Calculated properties

[TPSS] YAlO3 (yttrium monoaluminate) [I4/mcm, no. 140]: volume per atom = 10.1 Å3/atom [measured: YAlO3 (P63/mmc): volume 12.34 Å³/atom (diffraction)]
[DFT-LDA] Bi1 In2 Sb1 [R3m, no. 160]: volume per atom = 34.7 Å3/atom
[DFT (PBEsol)] ordered Ge0.75Si0.25 [P3m1, no. 156]: volume per atom = 22.0 Å3/atom
[revPBE] C1 Hf1 N1 Zr1 [Cm, no. 8], +1% biaxial strain in the (010) plane: volume per atom = 12.7 Å3/atom
[DFT (PBE)] Cu1 F2 K1 [P4/mmm, no. 123]: volume per atom = 15.8 Å3/atom
[DFT-LDA] Hf1 N4 Nb2 Ta1 [Pmm2, no. 25], -0.5% biaxial strain in the (001) plane: volume per atom = 10.4 Å3/atom
[PBE+D3(BJ)] Bi1 Sb1 Se1 Te2 [P2_1/m, no. 11], -1.2% uniaxial strain along [100]: volume per atom = 30.6 Å3/atom
[PET-OMat-S (machine-learned potential)] ordered In2.5Al0.5N2P [Cm, no. 8]: volume per atom = 18.0 Å3/atom